- Ag2Al2STe2Se (space group C2): PET-OMAD-S (machine-learned potential) formation energy -0.45 eV/atom
- LuAgO (space group P4/nmm): PBEsol elastic constant C33 127.1 GPa, elastic constant C44 14.27 GPa, isotropic Poisson ratio (VRH) 0.335, longitudinal sound velocity vl (polycrystalline) 3.550 km s⁻¹, transverse sound velocity vt of the polycrystalline aggregate 1.767 km s⁻¹, θD from the mean sound velocity 229.9 K
- Au2Al (space group Fm-3m): PBEsol atomic volume 18.1 Å^3/atom
- ordered Cs0.25K0.75H (space group I4/mmm): r2SCAN+D3(BJ) (remark: without LO-TO splitting) highest optical phonon frequency at Γ 723 cm-1
- Sc2PBi (space group P63/mmc): HISS wavenumber of the lowest-lying optical phonon at the Brillouin zone centre (negative if imaginary) 61.97 cm-1
- ordered Mg0.4Zn0.6Te (space group I-4m2): r2SCAN computed Eg^dir 2.054 eV
- NbAu2 (space group P6/mmm), at 4 GPa: LAK atomic volume 17.7 Å^3/atom [measured: NbAu2 (P6/mmm) at ambient pressure: volume 16.89 Å³/atom (diffraction)]
- D019 YMg3: MS0 atomic volume 25.1 Å^3/atom
- Sc4Hf2AlInC2 (space group I4/mmm): HISS+SOC D(E) averaged from about 0.4 eV below to about 0.4 eV above EF 0.319 states/eV per atom, ΔE_mix vs. P4/mmm Sc2HfInC and P4/mmm Sc2HfAlC 1.262 meV atom⁻¹
- ordered Ba0.375Sr0.625Pb2 (space group Pm): PBEsol crystallographic density Dx 8.590 g/cc, average nearest-neighbor distance ⟨dNN⟩ 3.236 Å, lattice parameter a 9.416 Å, b-axis lattice constant 7.176 Å, lattice constant c 11.92 Å, β (conventional cell) 90.59 deg
- Ca2Pd3In (space group R-3m): HSEsol D(E) averaged from about 0.2 eV below to about 0.2 eV above EF 0.363 states/eV per atom
- GaBP2 (space group R3m), +1% (0001) biaxial strain: PBEsol (remark: without LO-TO splitting) highest optical phonon frequency at Γ 721 cm-1
- ordered CdI0.5Cl2.5 (space group C2): PBEsol average distance from I to its 2 nearest neighbors 2.565 Å, average distance from Cl to its 2 nearest neighbors 2.489 Å
- InSiTe2S (space group C2): HSE06+D3(BJ) computed band gap 0.97 eV
- TeSe3O12 (space group P2): PBEsol atomic volume 11.2 Å^3/atom
- 3C-SiC (space group F-43m): r2SCAN longitudinal sound velocity vl (polycrystalline) 12.45 km s⁻¹, transverse sound velocity vt of the polycrystalline aggregate 7.965 km s⁻¹, θD from the mean sound velocity 1197 K [measured: longitudinal speed of sound 11.2 km/s (cubic), Debye temperature 1200 K (3C); SiC (phase not stated): transverse speed of sound 7.49 km/s]